Simulation summary

compound, space group, case, functional, remark, result, experiment
tetragonal NiIr4, "I4/m, no. 87", -, PET-OMat-S (machine-learned potential), -, heat of formation -0.01 eV atom⁻¹, -
cubic InCoMn2, "F-43m, no. 216", "biaxial ε∥ = -1.5%, (111) plane", HISS, not the ground state, calculated band gap 0.00 eV, -
2H-germanium, -, under +4.5% shear between [0001] and [11-20], LDA, without LO-TO splitting, ω_max(Γ) 291 1/cm, "unstrained Ge (4-layer polytype, P63/mmc): highest zone-centre phonon = 299 cm⁻¹ (powder, Raman)"
trigonal PbHf2Ca3O9, "P-3m1, no. 164", -, HSE06, -, atomic volume 13.9 Å3/atom, -
cubic In4P3Te, "Pm-3m, no. 221", -, TM, -, "near-Fermi-level density of states (DOS, window half-width ≈ 0.4 eV) 0.338 states/eV per atom", -
AgZnVO4, I-4, -, HSE06, -, calculated band gap 3.61 eV, -
trigonal LaCaNaF6, "P3, no. 143", -, SCAN, -, calculated smallest valence-to-conduction band gap at the same k-point 7.665 eV, -
rhombohedral W3Fe5, "R32, no. 155", -, HSE06, -, atomic volume 13.8 Å3/atom, -
Sr2IrGe, Amm2, -, rev-vdW-DF2, -, "near-Fermi-level density of states (DOS, window half-width ≈ 0.2 eV) 0.615 states/eV per atom; average band velocity magnitude at EF 3.551 10⁵ m/s", -
orthorhombic AlPt2Sr2, "Immm, no. 71", -, SCAN, doubtful: it includes the strain energy of another functional's geometry, heat of formation -1.06 eV atom⁻¹, -
trigonal KCsAsH, "P3m1, no. 156", -, PBEsol, -, elastic stiffness coefficient c44 3.52 GPa, -
tetragonal ZnMg3Ca, "I4mm, no. 107", -, PBEsol, without LO-TO splitting, ω_max(Γ) 263 1/cm, -
rhombohedral RhAg2CsF6, "R-3, no. 148", -, r2SCAN, -, heat of formation -1.81 eV atom⁻¹, -
Ba3Sb2O8, R-3m, -, r2SCAN+D3(BJ), -, heat of formation -2.37 eV atom⁻¹, -
orthorhombic InAg2Au, "F222, no. 22", -, WC, -, "near-Fermi-level density of states (DOS, window half-width ≈ 0.4 eV) 0.293 states/eV per atom", -
orthorhombic HfZr2N3, "Immm, no. 71", -, HSE06, -, heat of formation -1.83 eV atom⁻¹, -
cubic IrMgSb, "F-43m, no. 216", -, PBEsol, -, elastic stiffness coefficient c44 40.63 GPa; ν_VRH 0.353; aggregate compressional wave velocity VP 4.278 km/s; transverse acoustic velocity vT in polycrystalline form 2.037 km/s; elastic-constant Debye temperature TD 251.9 K, -
orthorhombic Ga4PAsSb2, "Amm2, no. 38", -, SevenNet-0 (machine-learned potential), -, atomic volume 25.8 Å3/atom, -
cubic RhPtSi, "F-43m, no. 216", -, PBEsol, -, lowest optical phonon frequency at Γ (imaginary shown as negative) 212.6 1/cm; λe-ph 0.160; electron MFP at 300 K 29.48 nm, -
ScInCdAl, Pmmm, -, r2SCAN, -, crystallographic density Dx 6.144 g/cm³; mean distance to the closest neighbouring atom 3.042 Å; a-axis length 4.271 Å; b-axis lattice constant 4.333 Å; lattice parameter c 4.369 Å; mean Cd-site bond distance (CN = 12) 3.058 Å, -
In3Ga2As5, Imm2, -, PBEsol, -, heat of formation -0.23 eV atom⁻¹, -
orthorhombic GaSc3N4, "Cmmm, no. 65", "biaxial ε∥ = -1%, (010) plane", PBEsol on HSE06 bands+SOC, -, "directionally averaged electron mobility at 300 K 359.2 cm²/Vs; 300 K electron mobility averaged within the strain plane 500.2 cm²/Vs; μe,⊥(300 K) along the strain-plane normal 77.10 cm²/Vs; direction-averaged hole drift mobility at 300 K 178.7 cm²/Vs; mean in-plane hole mobility at 300 K (plane of strain) 225.4 cm²/Vs; mobility of holes along the normal to the strained plane at T = 300 K 85.09 cm²/Vs", -
rhombohedral SrRaBr4, "R-3m, no. 166", -, r2SCAN, -, atomic volume 37.5 Å3/atom, -
orthorhombic Cu2Rb2OSe, "Amm2, no. 38", -, LDA, -, atomic volume 26.1 Å3/atom, -